Within DFT (LDA), TiP (space group P6̄m2) is found to have a magnetic moment of 0.25 μB per atom.

Na₂IrNi (space group R3m) was studied in r2SCAN+D3(BJ), where its magnetic moment equals 0.32 μB per atom.

Mn₂CoGe (space group F4̄3m) (strained +1.5% in shear between [110] and [001]) was studied in DFT-PBEsol (remark: doubtful), where its magnetic moment equals 0.75 μB per atom. As measured, unstrained Mn2CoGe (F-43m) has a saturation moment per atom of 0.7475 μB (polycrystal, 5 K, SQUID).

Within vdW-DF-C09, Ni₂Co₃Pd (space group P6̄m2) ((112̄0) biaxial strain, ε = -1.5%) is found to have a magnetic moment of 1.13 μB per atom.